Zr3AuAl3Si2 (P-62m) was studied in DFT-r2SCAN, where its volume per atom equals 17 Å³/atom.
triclinic GePbPt10 (#2) was studied in DFT-PBEsol, where its volume per atom equals 16 Å³/atom.
In3GaSe4 (Cmcm) was studied in DFT-HSE06, where its volume per atom equals 29 Å³/atom.
Within MS0, triclinic AgHgLiSe3SiTe (#1) is found to have a volume per atom of 26 Å³/atom.
Fe3PdP (Pm-3m) was studied in rVV10, where its volume per atom equals 15 Å³/atom.
rhombohedral F6PbPd (#148) (+2% biaxial strain in the (0001) plane) was studied in DFT-PBEsol (remark: doubtful: two programs disagree under PBEsol), where its volume per atom equals 17 Å³/atom.
TaZr3C4 (Pm-3m) was studied in DFT-PBEsol, where its volume per atom equals 12 Å³/atom.
trigonal Ga5InN6 (#157) was studied in DFT-r2SCAN, where its volume per atom equals 12 Å³/atom.
triclinic vanadium pentoxide (#2) (-2% uniaxial strain along [100]) was studied in rVV10, where its volume per atom equals 13 Å³/atom. When unstrained V2O5 (Pmmn) is measured, the volume is 12.80 Å³/atom (292 K, diffraction).
Within HSE03, hexagonal AsC2SnZr4 (#187) is found to have a volume per atom of 17 Å³/atom.
orthorhombic Al2Co2GeSi (#74) was studied in DFT-r2SCAN, where its volume per atom equals 14 Å³/atom.
CdHg4Te5 (Imm2) was studied in PET-OMat-S (machine-learned potential), where its volume per atom equals 37 Å³/atom.
orthorhombic Cd3HgSTe3 (#38) was studied in r2SCAN+rVV10, where its volume per atom equals 32 Å³/atom.
Within r2SCAN+SOC, tetragonal Ag2CuMo2 (#107) (at 12 GPa) is found to have a volume per atom of 14 Å³/atom.
Within BEEF-vdW, trigonal GaSc3Zn2 (#164) is found to have a volume per atom of 19 Å³/atom.
Within r2SCAN+D3(BJ), monoclinic Br2ClNbO (#5) is found to have a volume per atom of 25 Å³/atom.
Within rVV10, trigonal S4Se6Sn4Ti (#156) is found to have a volume per atom of 25 Å³/atom.
monoclinic CuS2Y (#8) was studied in BLYP, where its volume per atom equals 22 Å³/atom. In the lab, CuS2Y (Pnma) shows a volume of 21.06 Å³/atom (diffraction).
Cd4BeS5 (I-4m2) was studied in DFT-HSE06, where its volume per atom equals 23 Å³/atom.
Within vdW-DF2, Ba2LuSbO6 (Fm-3m) is found to have a volume per atom of 16 Å³/atom.
Within DFT-r2SCAN, tetragonal BaGePdSi2 (#107) is found to have a volume per atom of 21 Å³/atom.
Within DFT-HSE06, orthorhombic Pd2Ta (#71) (+3.6% biaxial strain in the (001) plane) is found to have a volume per atom of 16 Å³/atom. In experiments on unstrained Pd2Ta (Immm), the volume is 15.36 Å³/atom (diffraction).
Within PET-OMat-S (machine-learned potential), Ba2SrIn (P4/mmm) is found to have a volume per atom of 50 Å³/atom.
rhombohedral La2O6SnSr (#148) (-1.5% uniaxial strain along [11-20]) was studied in WC, where its volume per atom equals 16 Å³/atom.